PtSn2S6, two-dimensional structure
functional: PBE
electron affinity (EA): 4.9 eV

Ga3In2P5 (R3m)
functional: GFN1-xTB (tight binding)
C44: 30.37 GPa
Voigt-Reuss-Hill Poisson ratio ν_VRH: 0.294
estimated Vickers hardness (empirical correlation): 5.131 GPa
polycrystalline P-wave velocity: 5.294 km s⁻¹
polycrystalline transverse sound velocity: 2.858 km s⁻¹
ΘD (elastic): 330.6 K

NiCu (No. 187)
functional: SevenNet-0 (machine-learned potential)
atomic volume: 11 A^3/atom

KLiMn3O6 (No. 5), at 8 GPa
functional: PBEsol
atomic volume: 11 A^3/atom

ordered W0.5Mo0.5S2 (No. 6), +2.25% biaxial strain in the (001) plane, other dimensions held
functional: PBE+D3(BJ)
direction-averaged hole mass mh (harmonic mean): 0.621 m_e
strain energy: 15.08 meV per atom
average in-plane stress (tensile positive): 6.155 GPa

BaSrZr2O6 (Cmcm), +0.8% biaxial strain in the (001) plane
functional: mBJ
electron effective mass: 0.71 m_e

In2GeSiO7 (No. 8), -0.75% uniaxial strain along [100]
functional: PBEsol
strain energy: 0.270 meV per atom
stress along the uniaxial loading direction (positive for tension): -0.748 GPa

Zr3Ge3N8 (No. 5)
functional: r2SCAN
electron effective mass: 0.70 m_e

GaP (F-43m), on the lattice of GaAs
functional: PET-MAD-S 1.6 (machine-learned potential)
remark: without LO-TO splitting
highest Γ-point phonon frequency: 305 cm^-1
measured: unstrained GaP (F-43m): highest zone-centre phonon 364.8 cm⁻¹ (far-infrared ellipsometry)

ordered GaSe0.5S0.5, two-dimensional structure
functional: HSE06@PBE
remark: doubtful
VBM depth below vacuum: 6.6 eV

hexagonal InGaO3 (No. 194), +2% biaxial strain in the (0001) plane, other dimensions held
functional: PET-OMAD-S (machine-learned potential)
strain energy: 11.49 meV per atom
average in-plane stress (tensile positive): 7.563 GPa

Ba2BiTaO6 (No. 12)
functional: HSE06
calculated electronic band gap: 3.5 eV
measured: Ba2BiTaO6 (R-3): band gap 3.2 eV (film, 40 nm, optical absorption)

HfWS2Se2 (No. 156)
functional: vdW-DF-cx
D(E) averaged from about 0.4 eV below to about 0.4 eV above EF: 0.180 states/eV per atom

Ga3AlN4 (Cm), +1.5% uniaxial strain along [001]
functional: PBEsol
electron effective mass: 0.20 m_e

InAlO3 (No. 8), -1% biaxial strain in the (001) plane
functional: LDA
strain energy: 1.545 meV per atom
average in-plane stress (tensile positive): -1.900 GPa

ordered W0.5Mo0.5O2 (No. 65), -0.75% uniaxial strain along [010]
functional: PBE
electronic density of states at the Fermi level N(EF): 0.307 states/eV per atom
strain energy: 1.227 meV per atom
stress along the uniaxial loading direction (positive for tension): -4.554 GPa